Computed values

Formula	Space group	System	Functional	Remark	Result	experiment
hexagonal Hf₃NbB₈	P6/mmm	-	DFT-PBEsol	-	vt (polycrystal) 4.846 km/s; Debye temperature ΘD from the average sound velocity 747.2 K	-
wurtzite CdTe	P63mc	at 6 GPa	HSE06@PBE	-	calculated energy band gap 1.77 eV	CdTe (P63mc): band gap = 1.47 eV (film, UV-Vis absorption)
wurtzite BN	-	[11̄00]–[0001] shear strain: +3%	GFN1-xTB (tight binding)	-	calculated lowest direct band-gap energy E_dir 9.435 eV	BN (hexagonal (h-BN), P63/mmc): smallest direct gap = 6.4 eV (film, 300 K, photocurrent spectroscopy)
tetragonal GaAlN₂	P4/mmm	(001) in-plane biaxial strain of -1.2%	DFT-PBEsol	-	VRH shear modulus G 194.4 GPa; Young's modulus (Voigt–Reuss–Hill average) 467.9 GPa; c11 601.7 GPa; c12 52.68 GPa; c13 173.3 GPa	-
cubic Ba	Im3̄m	-	PET-OMAD-S (machine-learned potential)	-	polycrystalline longitudinal elastic wave velocity vl 1.883 km/s; vt (polycrystal) 1.158 km/s; Debye temperature ΘD from the average sound velocity 98.22 K	longitudinal speed of sound = 2080 m/s (bcc, 293 K), transverse speed of sound = 1160 m/s (295 K), Debye temperature = 110 K (compiled low-temperature limit)
D022 TiAl3	I4/mmm	-	DFT-PBEsol	-	volume 15.6 Å^3/atom	-
trigonal Zr₂TaC₂N	P3̄m1	-	DFT-PBEsol	-	near-Fermi-level density of states (DOS, window half-width ≈ 0.2 eV) 0.278 states/eV per atom; VRH shear modulus G 191.0 GPa; Young's modulus (Voigt–Reuss–Hill average) 467.1 GPa; c11 521.3 GPa; c12 138.8 GPa; c13 178.1 GPa	-
rhombohedral AlBN₂	R3m	(0001) in-plane biaxial strain of -1.5%	DFT-PBEsol	-	volume 8.0 Å^3/atom	-
rock-salt MgO	-	(001) in-plane biaxial strain of -0.5%	MACE-MPA-0 (machine-learned potential)	-	elastic strain energy 0.452 meV atom⁻¹; average in-plane stress (tensile positive) -1.521 GPa	-
TaGa3	I4/mmm	-	vdW-DF	doubtful	Fermi velocity averaged over the Fermi surface 3.719 10⁵ m/s	-
galena (PbS)	Fm3̄m	-	DFT (LDA)	-	polycrystalline longitudinal elastic wave velocity vl 3.741 km/s; vt (polycrystal) 2.091 km/s; Debye temperature ΘD from the average sound velocity 237.4 K	longitudinal speed of sound = 3.75 km/s (298 K), transverse speed of sound = 2.05 km/s (from the shear modulus and density), Debye temperature = 227 K (200 K, calorimetric)
rock-salt LuS	Fm-3m	-	PBEsol+D3(BJ)	-	c44 23.80 GPa; Drude ħω_p (rms average over x, y and z) 7.608 eV; orientationally averaged ρλ figure of merit 8.972 10⁻¹⁶ Ω m²; Poisson's ratio (Hill) 0.300; polycrystalline longitudinal elastic wave velocity vl 4.560 km/s; vt (polycrystal) 2.436 km/s	-
3C-SiC	-	-	DFT-PBEsol	-	calculated lowest direct band-gap energy E_dir 4.443 eV	smallest direct gap = 6.0 eV (3C, 298 K)
half-Heusler TiPtGe	F-43m	-	DFT (LDA)	doubtful: it includes the strain energy of another functional's geometry	E_form -0.91 eV/atom	-
hexagonal VB₂	P6/mmm	fixed TaB₂ cell	DFT-PBEsol	-	near-Fermi-level density of states (DOS, window half-width ≈ 0.2 eV) 0.591 states/eV per atom; Fermi velocity averaged over the Fermi surface 3.780 10⁵ m/s	-
α-Al	-	under uniaxial strain of +1% in the [110] direction	DFT-PBEsol	-	λe-ph 0.415; 300 K electron mean free path 22.55 nm	unstrained Al (Fm-3m): electron–phonon coupling constant = 0.38 (by McMillan's formula, inverted McMillan formula from Tc and the Debye temperature)